When a N_Se center (site 1 of 2) in Mo2S2SeTe (space group P3m1) (on 1 of 6 sublattice sites) is calculated with r2SCAN+rVV10, the lattice constant a is 3.280 Å, the mean distance from the doped site to its 3 nearest neighbours is 1.988 Å and the change in volume per atom is -0.934 %. When TaNbGa6 (space group Cmme) is calculated with PBE, the lattice constant a is 5.420 Å, the lattice constant b is 8.781 Å, the lattice constant c is 10.84 Å, the density is 8.913 g/cm³, the mean distance to the nearest neighbour is 2.706 Å and the shortest distance between two atoms is 2.698 Å. We ran LDA on InGaSb2 (space group P3m1) and found that its lattice constant a is 4.431 Å and its lattice constant c is 21.72 Å. When a Sb_S center (site 2 of 2) in Mo2SSe3 (space group P3m1) (on 1 of 6 sublattice sites) is calculated with PBE+D3(BJ), the lattice constant a is 3.258 Å, the lattice constant c is 25.16 Å, the mean distance from the doped site to its 3 nearest neighbours is 2.727 Å and the change in volume per atom is 1.016 %. When a Mg_Ga center in Zn3GaAlO6 (space group R3m) (on 1 of 4 sublattice sites) is calculated with PBEsol, the lattice constant a is 3.150 Å, the lattice constant c is 41.84 Å, the mean distance from the doped site to its 5 nearest neighbours is 1.970 Å and the change in volume per atom is 0.309 %. We ran LDA on a N_O center in cuprite-structure Ag2O (on 1 of 8 sublattice sites) and found that its lattice constant a is 4.626 Å, its mean distance from the doped site to its 4 nearest neighbours is 1.956 Å and its change in volume per atom is -0.824 %. We ran r2SCAN on HfTiC2 (space group R-3m) and found that its lattice constant a is 3.181 Å and its lattice constant c is 15.52 Å. We ran PBEsol on MnFe3 (space group P-6m2) and found that its lattice constant a is 2.447 Å, its lattice constant c is 7.754 Å, its density is 9.190 g/cm³, its mean distance to the nearest neighbour is 2.397 Å and its shortest distance between two atoms is 2.396 Å. We ran PBE on Pt2GeSi (space group Pmn21) and found that its lattice constant a is 3.653 Å, its lattice constant b is 5.806 Å, its lattice constant c is 6.078 Å, its density is 12.64 g/cm³, its mean distance to the nearest neighbour is 2.482 Å and its shortest distance between two atoms is 2.439 Å. When TaNb3C3 (space group R3m) (+1.5% biaxial strain in the (0001) plane, indexed on the ordered cell) is calculated with PBE, the lattice constant a is 3.187 Å and the lattice constant c is 30.45 Å. We ran r2SCAN+rVV10 on an I_Te center in Ge4SSe2Te (space group Pm) (on 1 of 4 sublattice sites) and found that its lattice constant a is 4.581 Å, its lattice constant b is 3.810 Å, its lattice constant c is 11.04 Å, its mean distance from the doped site to its 3 nearest neighbours is 3.013 Å and its change in volume per atom is -0.805 %. We ran PBE+D3(BJ) on Sn4S7Se (space group Pm) and found that its lattice constant a is 5.838 Å, its lattice constant b is 7.377 Å, its lattice constant c is 6.387 Å, its density is 4.698 g/cm³, its mean distance to the nearest neighbour is 2.588 Å and its β of the conventional cell is 90.01 °. When Pd2Si (space group P31m) is calculated with PBEsol, the lattice constant a is 6.471 Å and the lattice constant c is 3.445 Å. When a Li_Zn center (next to 12 Zn) in MoZn7 (space group Fm-3m) (on 1 of 28 sublattice sites) is calculated with PBEsol, the lattice constant a is 7.664 Å, the mean distance from the doped site to its 12 nearest neighbours is 2.700 Å and the change in volume per atom is -0.369 %. We ran r2SCAN on IrSi2 (space group Fm-3m) and found that its lattice constant a is 5.679 Å, its density is 9.006 g/cm³, its mean distance to the nearest neighbour is 2.459 Å and its shortest distance between two atoms is 2.459 Å. When a Bi_Pt center (site 2 of 3) in Pt3TeSe5 (space group P3m1) (on 1 of 12 sublattice sites) is calculated with r2SCAN+D3(BJ), the lattice constant a is 3.812 Å, the lattice constant c is 15.74 Å, the mean distance from the doped site to its 6 nearest neighbours is 2.820 Å and the change in volume per atom is 2.720 %. When GaAlO3 (space group R-3) is calculated with PBE, the lattice constant a is 4.934 Å, the lattice constant c is 13.41 Å, the density is 5.099 g/cm³, the mean distance to the nearest neighbour is 1.901 Å and the shortest distance between two atoms is 1.892 Å. When GaAl3N4 (space group Cm) is calculated with PBE, the lattice constant a is 11.53 Å, the lattice constant b is 3.150 Å and the lattice constant c is 10.91 Å. We ran PBEsol on MnVP2 (space group Pmn21) and found that its lattice constant a is 3.072 Å, its lattice constant b is 5.277 Å, its lattice constant c is 5.930 Å, its density is 5.797 g/cm³, its mean distance to the nearest neighbour is 2.300 Å and its shortest distance between two atoms is 2.293 Å. We ran r2SCAN on Hf2Ni3Si4 (space group Cmce) and found that its lattice constant a is 5.147 Å, its lattice constant b is 13.57 Å, its lattice constant c is 6.822 Å, its density is 8.998 g/cm³, its mean distance to the nearest neighbour is 2.401 Å and its shortest distance between two atoms is 2.273 Å. We ran PBE+D3(BJ) on a B_Be center in BeBr2 (space group C2/c) (on 1 of 10 sublattice sites) and found that its lattice constant a is 7.763 Å, its lattice constant b is 10.33 Å, its lattice constant c is 5.545 Å, its mean distance from the doped site to its 4 nearest neighbours is 2.233 Å and its change in volume per atom is 0.983 %. When SnCuO2 (space group P4mm) is calculated with PBE+D3(BJ), the lattice constant a is 3.846 Å, the lattice constant c is 4.135 Å, the density is 5.816 g/cm³, the mean distance to the nearest neighbour is 2.031 Å and the mean spacing of the layers is 4.135 Å. When 2H-WTe2 (space group P63/mmc) (+2.4% biaxial strain in the (0001) plane) is calculated with rev-vdW-DF2, the lattice constant a is 3.621 Å and the lattice constant c is 13.95 Å. We ran PBEsol on TaNbP4 (space group Cm) and found that its lattice constant a is 8.822 Å, its lattice constant b is 3.245 Å, its lattice constant c is 7.479 Å, its density is 7.062 g/cm³, its mean distance to the nearest neighbour is 2.446 Å and its β of the conventional cell is 119.1 °. When Ba2ZrSnO6 (space group P4/mmm) is calculated with PBE, the lattice constant a is 4.213 Å, the lattice constant c is 8.355 Å, the density is 6.500 g/cm³, the mean distance to the nearest neighbour is 2.264 Å and the mean distance from Zr to its 6 nearest neighbours is 2.107 Å. We ran PBEsol on half-Heusler ScPdSb and found that its lattice constant a is 6.292 Å, its density is 7.285 g/cm³, its mean distance to the nearest neighbour is 2.724 Å and its shortest distance between two atoms is 2.724 Å. In the lab, unstrained HgIn (R-3m) shows a = 3.572, c = 13.168 Å (diffraction). We ran PBEsol on HgIn (space group R-3m) (+2.4% biaxial strain in the (0001) plane) and found that its lattice constant a is 3.683 Å and its lattice constant c is 12.82 Å. When MgCd2Zn2S5 (space group Cm) is calculated with PBEsol, the lattice constant a is 6.841 Å, the lattice constant b is 3.950 Å and the lattice constant c is 16.47 Å. When ScHfCo2 (space group Fm-3m) is calculated with PBE, the lattice constant a is 6.287 Å, the density is 9.125 g/cm³, the mean distance to the nearest neighbour is 2.722 Å and the shortest distance between two atoms is 2.722 Å. When a Bi_Sn center in half-Heusler ScAuSn (space group F-43m) (on 1 of 8 sublattice sites) is calculated with PBEsol, the lattice constant a is 6.440 Å, the mean distance from the doped site to its 4 nearest neighbours is 2.860 Å and the change in volume per atom is 1.080 %. In experiments on Mn (I-43m), the density is 7.3 g/cm³ (near STP). When Mn (space group Fm-3m) is calculated with PBEsol (remark: doubtful), the lattice constant a is 3.461 Å, the density is 8.804 g/cm³, the mean distance to the nearest neighbour is 2.447 Å and the mean distance from Mn to its 12 nearest neighbours is 2.447 Å. When a C_N center (3-fold site) in MgSiN2 (space group R3m) (on 1 of 14 sublattice sites) is calculated with PBE, the lattice constant a is 3.093 Å, the lattice constant c is 16.11 Å, the mean distance from the doped site to its 3 nearest neighbours is 1.896 Å and the change in volume per atom is 0.451 %.